DFT results

formula; symmetry; system; functional; remark; result; lab value
tetragonal scheelite bismuth vanadium tetraoxide; No. 88; ε = +2% along [001], all other strain components zero; GW (G0W0@r²SCAN); -; calculated bandgap 3.54 eV; -
MgB2GeN4; I-42m; +1.2% uniaxial strain along [100]; DFT-PBEsol; -; static k value 11.5; -
Ti5Ru3; No. 123; -; DFT-PBEsol; -; atomic volume 14.6 Å^3/atom; -
Hf3ZrN4; No. 25; constrained to the Hf3TiN4 lattice; WC; -; density of electronic states g(E) within roughly 0.2 eV on either side of the Fermi level 0.256 states/eV per atom; -
TaWMo4; No. 65; (010)-plane biaxial strain: -3%, cell clamped out of plane; DFT-HSE06; -; calculated bandgap 0.00 eV; -
Mg2YSi2; No. 123; -; mBEEF; -; atomic volume 19.9 Å^3/atom; -
SrSbAsO6; P312; -; DFT-PBEsol; -; static k value 10.1; -
Na3LiSr2O4; Cm; -2% biaxial strain in the (100) plane; DFT-PBEsol; -; "lowest zone-center optical phonon frequency (negative if imaginary) 96.69 cm^-1; relative permittivity εr (electronic contribution, averaged over directions) 3.427; directionally averaged long-wavelength refractive index 1.851"; -
NbMo4; No. 69; -; DFT-PBEsol; doubtful: it relaxed to a cell whose proportions differ from the given one's by over 8%; "density of electronic states g(E) within roughly 0.4 eV on either side of the Fermi level 0.547 states/eV per atom; highest Γ-point phonon frequency of the simulation cell 268.4 cm^-1"; -
Bi3SbNb4O16; P1; -; DFT-HSE06; doubtful: it includes the strain energy of another functional's geometry; mixing energy relative to BiNbO4 and SbNbO4 in the P-1 structure -1.828 meV/atom; -
AlScN2; No. 12; (100)-plane biaxial strain: +3%, cell clamped out of plane; RS-DDH; -; calculated bandgap 1.92 eV; -
GeSi3; No. 51; under uniaxial strain of +1% in the [100] direction; SevenNet-l3i5 (machine-learned potential); -; atomic volume 21.3 Å^3/atom; -
GaBiS4; No. 65; -; DFT-r2SCAN; -; "ρ_calc 4.885 g/cm³; average nearest-neighbour interatomic distance 2.480 Å; lattice parameter a 8.368 Å; b lattice parameter 8.493 Å; unit-cell parameter c 3.893 Å; mean S-site bond distance (CN = 3) 2.558 Å"; -
RbK5P2; No. 156; -1.5% (0001) biaxial strain; PET-OMat-S+D3(BJ) (machine-learned potential); -; lowest zone-center optical phonon frequency (negative if imaginary) 54.01 cm^-1; -
Cs2PbCl2Br2; No. 139; -; DFT (LDA); without LO-TO splitting; ω_max(Γ) 221 cm^-1; -
gallium monosulfide; No. 58; -; SCAN+rVV10; -; atomic volume 22.1 Å^3/atom; GaS (P63/mmc): volume = 21.57 Å³/atom (diffraction)